[DFT (r2SCAN)] beta-PaH₃: volume = 9.4 Å^3/atom
[DFT (r2SCAN)] Ti0.25Lu0.75B2 [P6/mmm], random alloy: volume = 10.4 Å^3/atom
[DFT (r2SCAN)] Sn₀.₀₆₇Zn₀.₉₃₃S [F-43m], substitutionally disordered alloy (remark: The cell didn't keep the structure that is given, since its atoms moved up to 1.4 Å from their sites and the atoms of one kind of site moved 0.31 Å together, so its values are those of a distorted form): volume = 20.1 Å^3/atom
[DFT (r2SCAN)] Sr₃Ga₂P₄ [C2/c]: volume = 25.0 Å^3/atom
[DFT (r2SCAN)] Sr₃BiO₆ [R-3]: volume = 17.5 Å^3/atom
[r²SCAN+rVV10] 1T-SiTe₂ [P-3m1]: volume = 27.9 Å^3/atom
[r²SCAN+rVV10] SnTe₀.₂₅Se₀.₇₅ [Pnma], substitutionally disordered alloy: volume = 28.6 Å^3/atom
[DFT (r2SCAN)] Ag₀.₃₆₇Pt₀.₆₃₃S [P4₂/mmc], substitutionally disordered alloy: volume = 20.1 Å^3/atom
[r²SCAN+rVV10] ZrSe₁.₅₁₉Te₀.₄₈₁ [P-3m1], substitutionally disordered alloy: volume = 27.3 Å^3/atom
[DFT (r2SCAN)] Sn₀.₃₇₅Mg₂.₆₂₅N₂ [Ia-3], substitutionally disordered alloy: volume = 13.0 Å^3/atom
[DFT (r2SCAN)] W₀.₅Nb₀.₅B [Cmcm], substitutionally disordered alloy: volume = 10.8 Å^3/atom
[r²SCAN+U] Ni0.7Mg0.3Au2F8 [P21/c], random alloy: volume = 13.8 Å^3/atom
[DFT (r2SCAN)] ZnSnF₆ [R-3]: volume = 13.3 Å^3/atom; vs expt.: volume 13.55 Å³/atom (diffraction)
[r²SCAN+rVV10] GaTe0.636Se0.364 [P63/mmc], random alloy: volume = 28.5 Å^3/atom
[r²SCAN+rVV10] In₂HfF₆ [C2/m]: volume = 18.1 Å^3/atom
[DFT (r2SCAN)] ScFeC₂ [P4/nmm]: volume = 10.4 Å^3/atom